Calculated properties

orthorhombic MgCd5HfO8 (Immm); PBEsol; average volume per atom 13.2 Å³ per atom
triclinic AsPO2F6 (P-1); r²SCAN+D3(BJ); average volume per atom 12.8 Å³ per atom
Nb2TiMo (Cmm2); rev-vdW-DF2; average volume per atom 16.9 Å³ per atom
ZrAl2 (P6/mmm); SevenNet-l3i5 (machine-learned potential); average volume per atom 17.9 Å³ per atom
rhombohedral K2FBr (R-3m); SG4; average volume per atom 26.7 Å³ per atom
BeO (P63/m); r2SCAN; average volume per atom 8.1 Å³ per atom; vs experiment: BeO (P63mc): volume = 6.90 Å³/atom (diffraction)
orthorhombic Hf2Ta2C3N (Pmmm); PBEsol; average volume per atom 11.4 Å³ per atom
trigonal AgAlS2 (P3m1); PBEsol; average volume per atom 17.9 Å³ per atom; vs experiment: volume = 18.14 Å³/atom (diffraction)
tetragonal Cs2NaNbSe4 (I-42m); SCAN; average volume per atom 35.1 Å³ per atom
monoclinic Ca6Se3O2 (C2/m), biaxially strained by -0.5% in the (001) plane; r2SCAN; average volume per atom 22.5 Å³ per atom
tetragonal Hf2WIn (P4/mmm); vdW-DF3-opt2; average volume per atom 19.7 Å³ per atom
hexagonal Lu4SnC2As (P-6m2); PET-OMat-S (machine-learned potential); average volume per atom 19.9 Å³ per atom
MgZn5Te6 (P3m1); PET-OMAD-S (machine-learned potential); average volume per atom 28.8 Å³ per atom
BePbZnCdS4 (I-4); HSE06; average volume per atom 22.2 Å³ per atom
triclinic Li2AlGaS3Se (P1); rVV10; average volume per atom 21.0 Å³ per atom
tetragonal MgAg2SbS4 (I-42m); PET-OMat-S (machine-learned potential); average volume per atom 25.0 Å³ per atom
tetragonal BaAg2Ga2 (I4/mmm); PBEsol+D3(BJ); average volume per atom 21.7 Å³ per atom
Ca3Zn2P4 (C2/m); PET-MAD-S 1.6 (machine-learned potential); average volume per atom 20.3 Å³ per atom
orthorhombic GaO (Imm2), uniaxial strain ε = -0.5% along [010]; r2SCAN; average volume per atom 15.2 Å³ per atom
cubic NbCoSi (F-43m), uniaxial strain ε = +4.5% along [111]; PET-OMat-S (machine-learned potential); average volume per atom 15.3 Å³ per atom
rhombohedral Mg2InN (R-3m); r2SCAN; average volume per atom 16.9 Å³ per atom
monoclinic Ba2LaNbO6 (C2/m), uniaxial strain ε = -1% along [100]; r2SCAN; average volume per atom 16.1 Å³ per atom; vs experiment: unstrained Ba2LaNbO6 (C2/m): volume = 16.10 Å³/atom (diffraction)
full-Heusler YPd2Sn; LAK; average volume per atom 20.5 Å³ per atom; vs experiment: volume = 18.81 Å³/atom (diffraction)
orthorhombic Ti2IrSi2 (Immm); TM; average volume per atom 14.6 Å³ per atom
cubic Y3InN (Pm-3m), biaxially strained by +0.75% in the (001) plane; HSE06; average volume per atom 22.4 Å³ per atom
Nb5Ru (P4/mmm), -0.8% uniaxial strain along [100]; r2SCAN; average volume per atom 17.2 Å³ per atom
HfZr3P4 (Pm-3m); r2SCAN; average volume per atom 18.3 Å³ per atom
Ge2W (I4/mmm); TM (remark: doubtful: the cell isn't fully relaxed); average volume per atom 14.9 Å³ per atom
NaCl-type CdSe, biaxially strained by +1% in the (001) plane; PBEsol; average volume per atom 22.6 Å³ per atom; vs experiment: unstrained CdSe (P63mc): volume = 28.05 Å³/atom (diffraction)
BaSrCa2Zn (P4/mmm); r2SCAN; average volume per atom 45.0 Å³ per atom
TiVW2N4 (Amm2); HSE06; average volume per atom 9.4 Å³ per atom
RhGaS (Pmn21), -2% uniaxial strain along [010]; AM05; average volume per atom 15.8 Å³ per atom